Simulation summary

PBE0@PBE gives a (11-20) slab of cesium magnesium trichloride (thickness ≈ 7 Å, indices referred to the ordered cell, I substituted for the outermost Cl) a calculated band gap of 5.15 eV. DFT-r2SCAN predicts that ordered Ba0.5Sr0.5Si2 (P-3m1, trigonal) has a density of states within about 0.4 eV of the Fermi level of 0.228 states/eV per atom. DFT-r2SCAN predicts that Sr3Mg3N4 (P2/m) (remark: doubtful) has a density of states within about 0.4 eV of the Fermi level of 0.031 states/eV per atom. DFT-PBEsol gives α-cristobalite silicon dioxide a volume of 14.9 Å³ per atom. When it is measured, the volume is 14.11 Å³/atom (10 K, diffraction). SevenNet-0 (machine-learned potential) gives ordered Mg0.6Zn0.4O (C2/m, monoclinic) (remark: without LO-TO splitting) a highest zone-center phonon of 551 cm⁻¹. LAK gives Ta3C2N (R32) a volume of 11.5 Å³ per atom. DFT-PBEsol predicts that Ga3AsP2O12 (C2, monoclinic) has an electron effective mass of 0.57 electron masses. DFT-PBE gives a neutral vacancy on the La sublattice in hexagonal lanthanum(III) chloride (24 atoms/cell) a net spin moment of the cell of 2.997 μB and a largest spin moment on one atom of 0.258 μB. DFT-PBE predicts that the (100) surface of Na2LiCo3O6 (C2/m) (6.3 Å film) has an electron affinity of 2.73 eV. DFT-r2SCAN predicts that a 2D form of Nb2TaMoS4Se4 has a work function of 5.83 eV. DFT-PBEsol gives a substitutional Sn impurity at the Bi site in rhombohedral BFO (1/6 substitution) a lattice constant a of 5.504 Å, a lattice constant c of 13.72 Å, a mean distance from the doped site to its 6 nearest neighbours of 2.142 Å and a change in volume per atom of -0.801 %. DFT (LDA) predicts that an IrAl3(010) slab (C2/m, monoclinic) (7.3 Å thin film) has a density of states within about 0.2 eV of the Fermi level of 0.427 states/eV per atom. DFT (LDA) gives a substitutional N impurity at the O site (site 1 of 2) in ordered In0.5Ga0.5AlO3 (R3, rhombohedral) (N doping level: 16.7%) a net spin moment of the cell of 1 μB and a largest spin moment on one atom of 0.525 μB. PET-OMAD-S (machine-learned potential) gives NaLiCrO4 (Cmcm, orthorhombic) a shear modulus (Hill average) of 16.91 GPa, a Young's modulus (Hill average) of 44.99 GPa and a highest zone-centre vibration of the computed cell of 941.5 cm⁻¹. DFT-PBE predicts that a substitutional La impurity at the Sr site in SrIn2P2 (P6_3/mmc, hexagonal) (1/6 substitution) (remark: doubtful: the moment doesn't fit the electron count, so bands are partly filled on this k-mesh) has a net spin moment of the cell of 0.778 μB and a largest spin moment on one atom of 0.057 μB. DFT-PBEsol gives a SrAl4(100) slab (I4/mmm, tetragonal) (4.4 Å thin film) a surface energy of 0.96 J/m². DFT-r2SCAN gives the (100) surface of Ru3Pt (Imm2) (6.8 Å film) a density of states within about 0.2 eV of the Fermi level of 1.203 states/eV per atom. PBEsol+D3(BJ) predicts that a neutral As-on-Bi antisite in Ga2AsBi (P-4m2) (32-atom cell) has a calculated gap between filled and empty levels of 0.000 eV. DFT-PBEsol gives D03 Fe3Ni a volume of 11.1 Å³ per atom. SevenNet-l3i5 (machine-learned potential) predicts that a neutral vacancy on the Al sublattice (next to 1 As and 3 P) in ordered AlP0.5As0.5 (R3m, rhombohedral) (28-atom simulation cell, with respect to the elemental phases) has a formation energy of 3.21 eV. DFT-PBEsol predicts that the (11-20) surface of PbSiGe2 (R3m) (6.2 Å film) has a work function of 4.69 eV. DFT-PBEsol predicts that a (11-20) slab of ZnSiPAs (thickness: approx. 8 Å, indexing: ordered cell) has an electron affinity of 4.67 eV. DFT-PBEsol gives a Sr2PbO4-type cadmium orthostannate(010) slab (10.0 Å thin film) a mean distance to the nearest neighbour of 2.101 Å, a distance between the film's outermost nuclei of 8.632 Å and a shortest distance between two atoms of 2.041 Å. HSE06@PBE gives the (100) surface of HfGeO4 (Cmmm) (13.1 Å film) an electron affinity of 6.47 eV. SevenNet-l3i5 (machine-learned potential) predicts that WHf2MoS5Se3 (Pm) (remark: doubtful: it includes the strain energy of another functional's geometry) has a formation energy of -0.96 eV per atom. PBE+D3(BJ) predicts that a substitutional Sb impurity at the Mo site (site 3 of 3) in ordered W0.25Mo0.75S2 (Pmm2, orthorhombic) (1/6 substitution) has a lattice constant a of 3.231 Å, a lattice constant b of 11.94 Å, a lattice constant c of 5.608 Å, a mean distance from the doped site to its 6 nearest neighbours of 2.530 Å and a change in volume per atom of 4.158 %. DFT-PBE predicts that InGaAlSb3 (P3m1, trigonal) has a volume of 32.2 Å³ per atom. DFT (LDA) gives a MnNi2Ge2(001) slab (Cmcm, orthorhombic) (4.8 Å thin film) (remark: doubtful) a mean distance to the nearest neighbour of 2.307 Å, a distance between the film's outermost nuclei of 2.680 Å and a shortest distance between two atoms of 2.255 Å. PET-OMAD-S (machine-learned potential) gives MoIr (P-6m2, hexagonal) a formation energy of -0.19 eV per atom. WC predicts that bismuth(III) arsenate (I4_1/a, tetragonal) has a calculated widest gap near the Fermi level of 2.689 eV and a calculated gap between filled and empty levels of 2.689 eV. PET-OMat-S (machine-learned potential) gives NiZn (C2/m, monoclinic) a volume of 12.0 Å³ per atom. When NiZn (Pm-3m) is measured, the volume is 12.30 Å³/atom (diffraction). DFT-PBE gives a substitutional vanadium impurity at the Ti site in Ti2CN (R-3m, rhombohedral) (1/14 substitution) a lattice constant a of 3.023 Å, a lattice constant c of 14.87 Å, a mean distance from the doped site to its 6 nearest neighbours of 2.125 Å and a change in volume per atom of -0.730 %.